First-principles data

Within EAM (force field), PtNi3 (space group R-3m) is found to have a mean atomic volume of 12 A^3/atom. Within HISS, Ag2SnSeTe2 (space group Cmc21) is found to have a mean atomic volume of 32 A^3/atom. La4Sb3As (space group Pm-3m) was studied in LDA, where its mean atomic volume equals 32 A^3/atom. Within LDA, LaInZnSn (space group Pmmm) is found to have a mean atomic volume of 24 A^3/atom. Hg3Zn5S5Se3 (space group P3m1) (biaxially strained by -1.2% in the (0001) plane) was studied in r²SCAN+rVV10, where its mean atomic volume equals 22 A^3/atom. Within r2SCAN, CdZn7S6Se2 (space group P3m1) is found to have a mean atomic volume of 21 A^3/atom. Within HSE06, Be2CdZn2S5 (space group R3m) (+1% biaxial strain in the (11-20) plane) is found to have a mean atomic volume of 19 A^3/atom. FeIr4 (space group I4/m) was studied in BLYP (remark: not the ground state), where its mean atomic volume equals 15 A^3/atom. TiTa2W3 (space group Cmm2) was studied in optB88-vdW, where its mean atomic volume equals 17 A^3/atom. Within r2SCAN, Li3PSSe3 (space group Cm) is found to have a mean atomic volume of 22 A^3/atom. Within PET-OMAD-S (machine-learned potential), Ti4CN3 (space group Pmmm) is found to have a mean atomic volume of 9 A^3/atom. Measurements on Pt (Fm-3m) find a volume of 15.09 Å³/atom (diffraction). Pt (space group I4/mmm) was studied in vdW-DF3-opt1, where its mean atomic volume equals 15 A^3/atom. Be3CdZn2Se6 (space group P3m1) was studied in OFR2, where its mean atomic volume equals 21 A^3/atom. BaZn2AlSn (space group I4mm) was studied in SevenNet-0 (machine-learned potential) (remark: doubtful: it relaxed to a cell whose proportions differ from the given one's by over 8%), where its mean atomic volume equals 25 A^3/atom. In4AuSb5 (space group I-4) was studied in HSE06, where its mean atomic volume equals 34 A^3/atom. Within r²SCAN+SOC, ZrTiZnGa (space group I-4m2) is found to have a mean atomic volume of 17 A^3/atom. ZrTaRh2 (space group P4/mmm) was studied in r2SCAN, where its mean atomic volume equals 17 A^3/atom. Within HSEsol, Y2SiGe (space group Amm2) is found to have a mean atomic volume of 22 A^3/atom. Within EAM (force field), TiNi2 (space group Fd-3m) (uniaxially strained by +1.6% along [001]) is found to have a mean atomic volume of 13 A^3/atom. Ti4In3 (space group P6/mmm) was studied in HSE06, where its mean atomic volume equals 19 A^3/atom. Within vdW-DF3-opt2, BaCu3In (space group I4mm) is found to have a mean atomic volume of 21 A^3/atom. Within r2SCAN, In2SnBi2 (space group C2/m) (biaxially strained by +0.5% in the (100) plane) is found to have a mean atomic volume of 30 A^3/atom. Within PET-OMAD-S (machine-learned potential), Ag2AuIn (space group P4/mmm) is found to have a mean atomic volume of 18 A^3/atom. Within PBEsol, BaMg (space group P4/mmm) is found to have a mean atomic volume of 39 A^3/atom.